Calculated properties

1. HfZrTi2S8 (No. 3): GLLB-SC hole effective mass (harmonic mean over directions) 0.314 m_e
2. Tl3AsSeS2 (Cm): PBE (remark: doubtful: it includes the strain energy of another functional's geometry) ΔE_mix vs. R3m Tl3AsSe3 and R3m Tl3AsS3 0.631 meV/atom
3. TiSi, (010) film, about 7 Å thick: r2SCAN work function 4.0 eV
4. NiSi2, thin (111)-oriented layer, about 9 Å thick, with W for the outermost Si: PBEsol (remark: doubtful) magnetic moment per atom 0.5 μB/atom
5. RbTiPBr2 (No. 187), neutral Cu interstitial defect, 35-atom cell, from the pure elements: PBEsol E_f -0.3 eV
6. zinc-blende CdS(110) surface, 14.5 Å film: PBE valence band maximum below the vacuum level 6.0 eV [measured: CdS (phase not stated): ionisation energy = 6.7 eV (single crystal, (110) face, 1x1 surface)]
7. LiBGeO4 (I-4): PBEsol formation energy -2.2 eV/atom
8. Au3CuSn4 (C2/m), (100) surface, 5.4 Å film: PBEsol work function 4.6 eV
9. W2C (No. 162), neutral W self-interstitial, 27-atom cell, C-rich: r2SCAN E_f 6.8 eV
10. lautite (CuAsS) (Pnma), Ag substituting for Cu, 1 in 8: PBE unit-cell parameter a 11.51 Å, lattice parameter b 3.857 Å, unit-cell parameter c 5.525 Å, average distance from the dopant site to its 4 nearest neighbors 2.526 Å, per-atom volume change ΔV/V_0 2.359 %
11. 3C-Ag(110) surface, 7.2 Å film: SCC-DFTB (tight binding) D(E_F) 0.312 states/eV per atom
12. SnCuO2 (No. 99), free-standing 2D crystal, 2 layers: PBE+D3(BJ) (remark: doubtful) work function 5.2 eV
13. SnSi3C2Ge2 (No. 156), neutral Ge-on-Sn antisite defect, 32-atom cell, from the pure elements: PW91 (remark: doubtful: it includes the strain energy of another functional's geometry) E_f -0.4 eV
14. PtPdF8(100) surface (No. 5), 13.5 Å film: LDA work function 8.9 eV
15. calcite-type GaBO3, neutral Ga-on-B antisite defect, 40-atom cell: HSE06@PBE calculated widest gap in the density of states around E_F 5.352 eV, calculated energy gap between occupied and unoccupied states 5.352 eV
16. Mg3SeTe2 (No. 12): r2SCAN unit-cell parameter a 21.26 Å, lattice parameter b 4.096 Å, unit-cell parameter c 7.097 Å, theoretical density 4.639 g/cc, mean nearest-neighbour distance 2.846 Å, β (conventional cell) 109.4 degrees
17. Hf2ZrC3 (No. 164): r2SCAN (remark: doubtful: it includes the strain energy of another functional's geometry) formation energy -1.1 eV/atom
18. GaAlAsSb (P3m1), neutral As-on-Sb antisite, 36-atom cell, from the pure elements: TPSS (remark: doubtful: it includes the strain energy of another functional's geometry) E_f -0.6 eV
19. Zn3STe2 (No. 156): PBEsol elastic tensor component C13 32.82 GPa, elastic tensor component C33 113.3 GPa, elastic tensor component C44 21.10 GPa
20. M'-type YTaO4: SCAN calculated widest gap in the density of states around E_F 4.534 eV, calculated energy gap between occupied and unoccupied states 4.534 eV [measured: band gap = 5.1 eV (powder, absorption edge and luminescence excitation)]
21. Ga2Al2SiO8 (No. 8): PBE hole effective mass (harmonic mean over directions) 3.698 m_e
22. NbWAl6 (No. 123), neutral Al vacancy defect (next to 8 Al and 4 W), 32-atom cell, from the pure elements: PET-OMAD-S (machine-learned potential) E_f 1.0 eV
23. HgMg3S2Se2 (P3m1), (11-20) surface, 6.2 Å film: LDA electron affinity 3.7 eV
24. CdPdO2(110) surface (No. 53), 5.3 Å film: PBEsol surface formation energy 1.2 J m-2
25. TiHfCN(11-20) surface (No. 160), 7.8 Å film: PBEsol surface formation energy 3.3 J m-2
26. ScNbPS2 (No. 160): PBE+D3(BJ) unit-cell parameter a 3.503 Å, unit-cell parameter c 26.21 Å, theoretical density 4.165 g/cc, mean nearest-neighbour distance 2.484 Å, average spacing between adjacent layers 8.738 Å
27. In2GaAlN4(010) surface (No. 8), 8.4 Å film: PBE electron affinity 4.5 eV
28. ordered Cs0.5Rb0.5H (No. 123): PBEsol theoretical density 3.197 g/cc, mean nearest-neighbour distance 3.055 Å, average distance from Rb to its 6 nearest neighbors 3.059 Å, average distance from Cs to its 6 nearest neighbors 3.059 Å
29. bcc In(001) surface, 5.7 Å film: PBE surface formation energy 0.4 J m-2 [measured: In (I4/mmm): mean surface energy = 0.63 J/m² (generally measured just below melting point)]
30. wurtzite GaP(11-20) surface, 7.7 Å film: HSE06@PBE valence band maximum below the vacuum level 6.0 eV [measured: GaP (F-43m): ionisation energy = 5.83 eV (photothreshold)]
31. SrCuSb(11-20) surface (No. 194), 6.7 Å film: PBEsol surface formation energy 0.9 J m-2
32. ordered Zr0.5Hf0.5Si (No. 11), substitutional Ge impurity at the Si site (next to 3 Hf, 2 Si and 4 Zr), 1 in 16: MACE-MPA-0 (machine-learned potential) ΔE_sub 0.4 eV